We ran HSE06 on AlKSeS [C2] (remark: doubtful: it includes the strain energy of another functional's geometry) and found that its ΔH_mix relative to KAlS2 (C2) and KAlSe2 (C2) is 7.247 meV atom⁻¹.

We ran SevenNet-0 (machine-learned potential) on PtRh2Mo3 [P4/mmm] and found that its bulk modulus is 285 GPa.

When Pd2P4SO11 [P2] is calculated with MACE-MPA-0 (machine-learned potential), the bulk modulus is 32 GPa.

When HfRbCsCl6 [F-43m] is calculated with SG4, the E_form is -1.97 eV/atom.

We ran N12 on Sc6CuP2 [P-62m] and found that its DOS within ~0.2 eV of E_F is 1.361 states/eV per atom and its highest spin magnetic moment among all atomic sites is 0.000 μB.

When ordered W0.5Mo0.5S1.5Se0.5 [P3m1] is calculated with PET-MAD-S 1.6+D3(BJ) (machine-learned potential) (remark: without LO-TO splitting), the ω_max(Γ) is 438 cm-1.

We ran HSE03 on Ga2In2N3As [Pmm2] and found that its lowest optical-branch frequency at the BZ center (negative for an imaginary mode) is 60.90 cm-1.

When Pt3ZrMg2 [P4/mmm] is calculated with PBEsol, the polycrystalline longitudinal sound velocity is 4.029 km/s.

We ran HSE06 on TiNbZr2Si4 [Pm] and found that its DOS within ~0.2 eV of E_F is 0.376 states/eV per atom.

Experimentally, unstrained CdSe0.2Te0.8 (alloy, F-43m) has a band gap of 1.43 eV (photoluminescence). When ordered CdSe0.2Te0.8 [R3m] (ε_biax = -3% in the (0001) plane) is calculated with r²SCAN, the computed minimum direct band gap is 0.746 eV.

When ZnCdMgTe2Se [C2] is calculated with r2SCAN+SOC, the conduction-band effective mass is 0.14 m₀.

We ran HISS on RhNaTe2 [R-3m] and found that its conduction-band effective mass is 0.37 m₀.

We ran mBEEF on ordered Mg0.5Zn0.5BeSe1.5S0.5 [Cm] and found that its computed band gap is 3.25 eV.

We ran r²SCAN on MgCd5S3Se3 [P3m1] and found that its ρ_calc is 4.775 g/cc, its mean NN distance is 2.562 Å, its a-axis length is 4.225 Å, its c-axis lattice parameter is 20.68 Å and its mean Cd-site bond distance (CN = 4) is 2.599 Å.

When ordered K1.5Rb0.5Sn0.5Ge0.5As2 [P1] is calculated with MACE-MPA-0 (machine-learned potential), the E_form is -0.40 eV/atom.

When Zr2MoAu [Fm-3m] (+1% biaxial strain in the (001) plane) is calculated with r2SCAN+D3(BJ)-ATM+SOC, the cell volume per atom is 19.0 A^3/atom.

Experimentally, MgSe (phase not stated) has a refractive index of 2.42 (at 589 nm). Experimentally, MgSe (rock salt, Fm-3m) has an electronic permittivity of 5.9. We ran PBEsol on MgSe [P42/mnm] and found that its lowest optical-branch frequency at the BZ center (negative for an imaginary mode) is 23.91 cm-1, its average high-frequency dielectric constant is 4.548, its zero-frequency electronic refractive index (directional average) is 2.132 and its birefringence Δn (n_e − n_o) is -0.005.

When PtNaCsH2 [R3m] is calculated with MS2, the computed minimum direct band gap is 1.885 eV.

When Pt3Ru5 [Amm2] is calculated with PBEsol, the bulk modulus is 325 GPa.

We ran vdW-DF-cx on Bi4RuMn [P2/m] (remark: not the ground state; doubtful: it includes the strain energy of another functional's geometry) and found that its E_form is 0.18 eV/atom.

We ran r²SCAN on Mo2HfSi2C5 [P3m1] and found that its E_form is 0.06 eV/atom.

In the lab, ScP (Fm-3m) shows a = 5.312 Å (NaCl type) and a density of 3.365 g/cm³ (NaCl type, powder, x-ray density). We ran r²SCAN on rock salt ScP and found that its a-axis length is 5.318 Å, its ρ_calc is 3.353 g/cc and its mean NN distance is 2.659 Å.

When B5N3PAs [Imm2] is calculated with PBEsol, the lowest optical-branch frequency at the BZ center (negative for an imaginary mode) is 165.0 cm-1.

We ran LDA on ordered AlAs0.5Sb0.5 [R-3m] and found that its computed band gap is 0.00 eV.

We ran LDA on CsMgAgS2 [Cmme] (remark: doubtful: it includes the strain energy of another functional's geometry) and found that its E_form is -1.08 eV/atom.

We ran MACE-MPA-0+D3(BJ) (machine-learned potential) on Al2In2NP3 [Amm2] (ε_biax = -1.5% in the (001) plane) and found that its lowest optical-branch frequency at the BZ center (negative for an imaginary mode) is 54.41 cm-1.

When GaNiMn [I4mm] is calculated with r²SCAN (remark: doubtful), the E_form is -0.27 eV/atom.

When CaScAs [P4/nmm] is calculated with MACE-MPA-0 (machine-learned potential) (remark: without LO-TO splitting), the ω_max(Γ) is 254 cm-1.

We ran PBEsol on MgHfN2 [R-3m] (at 7.5 GPa) and found that its computed band gap is 1.09 eV.

As measured, KAuS (Cmcm) has a volume of 26.89 Å³/atom (diffraction). We ran r2SCAN+SOC on KAuS [Pnma] and found that its cell volume per atom is 31.0 A^3/atom.

We ran MS2 on HfGe [Cmcm] and found that its DOS within ~0.2 eV of E_F is 0.294 states/eV per atom and its structural energy difference relative to the Fm-3m form is -96.40 meV atom⁻¹.

When SrAgO2 [P4/mmm] is calculated with HSE06, the DOS within ~0.2 eV of E_F is 0.126 states/eV per atom, the arithmetic mean of the Voigt and Reuss shear moduli is 50.93 GPa, the Young's modulus (Voigt–Reuss–Hill average) is 131.0 GPa, the elastic modulus C11 is 267.5 GPa, the elastic modulus C12 is 114.8 GPa and the elastic modulus C13 is 24.36 GPa.